B3 MgTe (uniaxial strain ε = -1.2% along [001]) was studied in PBEsol, where its energy relative to the unstrained cell equals 0.291 meV/atom and its uniaxial stress, positive in tension equals -0.228 GPa.

La6Zn4AlSi (I4/mmm) was studied in SevenNet-l3i5 (machine-learned potential), where its shear modulus (Hill average) equals 16.96 GPa, its Young's modulus (Hill average) equals 45.72 GPa, its elastic constant C11 equals 83.54 GPa, its elastic constant C12 equals 20.25 GPa, its elastic constant C13 equals 45.93 GPa and its elastic constant C33 equals 59.95 GPa.

Ta3W6Ti2Nb (Immm, orthorhombic) was studied in PBEsol (remark: without LO-TO splitting), where its highest zone-center phonon frequency equals 280 cm-1.

LiBa2CuO4 (P4/mmm, tetragonal) was studied in r²SCAN+rVV10 (remark: doubtful), where its mean electron effective mass equals 1.33 m_e.

Experiment gives S (Fddd) at ambient pressure a highest zone-centre phonon of 477 cm⁻¹ (the highest of the modes with A_g symmetry, below 20 K, by vibrational spectroscopy). S (Cmme, orthorhombic) (P = 1.5 GPa) was studied in r²SCAN+D3(BJ) (remark: without LO-TO splitting), where its highest zone-center phonon frequency equals 755 cm-1.

Within r2SCAN, InAl3P4 (P3m1) is found to have a static dielectric constant of 10.1.

Si7C (Amm2) (-3% biaxial strain in the (010) plane, other dimensions held) was studied in HSE06, where its density of states within about 0.2 eV of the Fermi level equals 0.059 states/eV per atom.

RuB (P-6m2) was studied in r²SCAN+rVV10 (remark: doubtful: it includes the strain energy of another functional's geometry), where its formation energy equals -0.36 eV/atom.

Cs3Ga3Sb2AsH3 (R3, rhombohedral) was studied in r2SCAN, where its formation energy equals -0.45 eV/atom.

Experiment gives unstrained GeO2 (phase not stated) a static permittivity of 7.44 (in the basal plane, 298 K, infrared). alpha-quartz GeO2 (P3121, trigonal) (uniaxial strain ε = +1.6% along [1-100]) was studied in PBEsol, where its static dielectric constant equals 6.4.

VGe2I6 (C2/m, monoclinic) was studied in rVV10, where its hole mass (harmonic mean over directions) equals 1.184 m_e, its shear modulus (Hill average) equals 10.56 GPa, its Young's modulus (Hill average) equals 27.04 GPa, its largest spin moment on one atom equals 2.734 μB and its Poisson's ratio (Hill average) equals 0.281.

Ta5V (Cmmm, orthorhombic) was studied in r2SCAN, where its volume equals 17.3 Å³/atom.